Compound	Space group	expt.	Functional	Result
Cu8Na2Se5	C2, No. 5	-	HSE06	calculated band gap E_g 0.95 eV
Zn3LiCsSe4	R3m, No. 160	-	r²SCAN	ρ 4.89 g/cm3; formation energy with respect to competing phases 73 meV atom⁻¹; crystal binding energy relative to isolated atoms 2.88 eV per atom
Tl3MnBr5	C2/m	-	r2SCAN+U+rVV10	calculated band gap E_g 2.38 eV
Ni5Lu	P6/mmm, No. 191	-	r²SCAN	largest local moment 0.52 Bohr magnetons; spontaneous magnetization 0.29 T; unsigned degree of spin polarisation at E_F 52 %; magnetic energy difference ΔE = E_other − E_FM (lowest-energy other order) 26 meV per magnetic atom
TiN3Cl3	P-1, No. 2	-	r2SCAN+rVV10	net magnetic moment μ 0.00 μB per atom
PtKCs	Pnma, No. 62	-	PBE	calculated band gap E_g 1.39 eV
CuFe2O2F4	P42/mnm	-	r²SCAN	calculated lowest direct bandgap 1.31 eV
Rb2CuCl4·2H2O	P4_2/mnm, No. 136	volume 17.81 Å³/atom (diffraction)	r2SCAN+rVV10	atomic volume 17.2 Å^3/atom